Calculated properties

DFT (LDA) predicts that Si2N2O in Cmc21 (remark: doubtful: it includes the strain energy of another functional's geometry) has a formation energy of -2.02 eV per atom. Measurements on it find a formation enthalpy of -887.5 kJ/mol (sinoite, 298.15 K).
PBE+D3(BJ) predicts that ZrHf2Se3Te3 in P3m1 (+0.5% biaxial strain in the (0001) plane) has a density of states within about 0.2 eV of the Fermi level of 0.223 states/eV per atom, an energy relative to the unstrained cell of 0.393 meV/atom and a mean in-plane stress, positive in tension of 0.529 GPa.
PBE+D3(BJ) predicts that AlB3As4 in Imm2 (remark: doubtful) has a density of states within about 0.2 eV of the Fermi level of 0.068 states/eV per atom.
PBE+D3 predicts that CsCl-type AuCs in Pm-3m has a computed band gap of 1.09 eV. In the lab, it shows an optical gap of 2.6 eV (optical absorption).
DFT (r2SCAN) gives LaYSc2O6 in R32 a volume of 12.9 Å³ per atom.
DFT (LDA) predicts that Co3Pd2 in R-3m (+0.8% biaxial strain in the (001) plane) has a density of states within about 0.2 eV of the Fermi level of 1.040 states/eV per atom, a spin polarisation near the Fermi level of -69.79 % and a largest spin moment on one atom of 1.832 μB.
MACE-MPA-0 (machine-learned potential) predicts that PdAuPb4Sb4 in C222 has a formation energy of -0.06 eV per atom.
TASK gives ordered Cd0.5Hg0.5Se in P3m1 a computed smallest direct gap of 0.774 eV.
PBE0@PBE gives a sheet of InTe an electron affinity of 3.23 eV.
SevenNet-l3i5 (machine-learned potential) predicts that CoIrRu in P3m1 (-1.5% biaxial strain in the (0001) plane) has a volume of 13.1 Å³ per atom.
MACE-MPA-0 (machine-learned potential) gives Co5CuSn2 in Pmm2 a formation energy of 0.08 eV per atom.
hybrid DFT (HSE06) gives TiSnPb2O6 in P4/mmm a computed smallest direct gap of 3.483 eV.
PBE+D3(BJ) predicts that stishovite (SiO2) in P42/mnm (at 8 GPa) has a volume of 7.7 Å³ per atom. In experiments on SiO2 (P42/mnm) at ambient pressure, the volume is 7.75 Å³/atom (diffraction).
optB88-vdW gives rock-salt ZrN in Fm-3m a density of states within about 0.2 eV of the Fermi level of 0.341 states/eV per atom and a mean Fermi velocity of 9.993 10⁵ m/s.
DFT-PBEsol predicts that CuPt-ordered InGaAs2 in R3m (+3.6% biaxial strain in the (0001) plane, other dimensions held) has a mean distance to the nearest neighbour of 2.557 Å, a shortest distance from In to its first shell of neighbours of 2.650 Å and a longest distance from In to its first shell of neighbours of 2.667 Å.
DFT (LDA) gives Ge2ZrTiO6 in I4mm a volume of 12.7 Å³ per atom.
DFT-PBEsol gives AlScO3 perovskite a volume of 9.3 Å³ per atom. As measured, AlScO3 (Pnma) has a volume of 9.30 Å³/atom (diffraction).
PET-OMAD-S+D3(BJ) (machine-learned potential) predicts that InAlBN3 in Cm (remark: without LO-TO splitting) has a highest zone-center phonon of 938 cm⁻¹.
PET-OMat-S (machine-learned potential) gives Pt3Cd3ZnSn in Pmm2 (remark: without LO-TO splitting) a highest zone-center phonon of 188 cm⁻¹.
rigid-ion Morse (force field) gives Zn2MgO3 in Cm (+2.4% uniaxial strain along [100]) an energy relative to the unstrained cell of 1.993 meV/atom and a uniaxial stress, positive in tension of 2.306 GPa.
DFT-PBE predicts that NdLaH6 in R-3m has a volume of 10.2 Å³ per atom.
HSE06@PBE gives MgO in P42/mnm a computed smallest direct gap of 5.234 eV. As measured, MgO (Fm-3m) has a band gap of 7.8 eV.
DFT-PBEsol gives FeLiPO4 in Pnma (-0.5% biaxial strain in the (001) plane) a volume of 10.1 Å³ per atom. In the lab, unstrained FeLiPO4 (Pnma) shows a volume of 10.41 Å³/atom (diffraction).
PET-OMat-S (machine-learned potential) gives NiPtFe2 in P2/m (+0.75% biaxial strain in the (001) plane) a volume of 12.8 Å³ per atom.
DFT (r2SCAN) predicts that V2SSe2Te in P3m1 has a density of states within about 0.2 eV of the Fermi level of 0.281 states/eV per atom, a spin polarisation near the Fermi level of -52.47 % and a largest spin moment on one atom of 0.998 μB.
rev-vdW-DF2 predicts that ReZrS2Te2 in P-6m2 has a formation energy of -0.44 eV per atom.
RPBE predicts that Mo3NbS8 in P-6m2 (remark: doubtful) has a density of states within about 0.4 eV of the Fermi level of 0.186 states/eV per atom.
DFT-PBE predicts that Re4Y2SiGeC2 in Amm2 (+2.4% biaxial strain in the (001) plane) has a volume of 16.4 Å³ per atom.
DFT (r2SCAN) gives PbSnBa2O6 in P4/mmm (at 12 GPa) (remark: doubtful) a computed smallest direct gap of 1.238 eV.
PET-OMat-S (machine-learned potential) gives Nb4Ti2C3 in P-3m1 a lowest optical phonon at the zone centre (negative if imaginary) of 43.81 cm⁻¹.
DFT (r2SCAN) predicts that ZnMgSi2O6 in R3 (-3.6% uniaxial strain along [11-20], other dimensions held) has an energy relative to the unstrained cell of 17.39 meV/atom and a uniaxial stress, positive in tension of -17.89 GPa.
DFT-PBE gives RbNaAu6S4 in Cm an electron effective mass of 0.35 electron masses.